Computed values

Compound & Space group & System & Theory & Remark & Calculated bandgap [eV] & measured \\
\hline
β-Sn3N4 & - & - & r2SCAN & - & 0.57 & Sn3N4 (γ, spinel, Fd-3m): band gap 1.55 eV \\
cubic perovskite PbTiO3 & - & - & LDA (VWN) & - & 1.60 & - \\
AsN & Cmc21 & - & HSE06@PBE & - & 2.14 & - \\
WMoS2Te2 & No. 156 & - & HSE06 & - & 0.63 & - \\
AgAl & Cmmm & at 10 GPa & r²SCAN+D3(BJ) & - & 0.00 & - \\
ZnO & - & ε_[11-20] = +1%, uniaxial & HSE06@PBE & - & 2.43 & unstrained ZnO (wurtzite, P63mc): band gap 3.37 eV (bulk) \\
Al2NP & P3m1 & -2.25% biaxial strain in the (10-10) plane, other dimensions held & r2SCAN & - & 0.00 & - \\
W3VO8 & No. 65 & - & vdW-DF-C09 & doubtful & 0.00 & - \\
Li2CrTe2 & No. 115 & - & WC & - & 0.00 & - \\
ZrFeAuIn & No. 99 & - & PBE & - & 0.00 & - \\
CoFe & No. 221 & uniaxial ε_[111] = +2%, ε⊥ = 0 & LDA & - & 0.00 & unstrained CoFe (phase not stated): band gap 0 eV (metallic, no gap) \\
MgGeN2 & No. 14 & - & PBE & - & 2.29 & MgGeN2 (Pna21): band gap 4.28 eV (film, optical transmittance) \\
HfMoO5 & No. 5 & at 2 gigapascals & PBEsol & - & 1.96 & - \\
CuBiSe2 & No. 156 & - & HSE06 & - & 0.00 & - \\
SnSi7C8 & No. 8 & at 6 gigapascals & PBEsol & - & 1.48 & - \\
PbBi2RuO6 & No. 155 & at 6 gigapascals & r2SCAN & - & 0.59 & - \\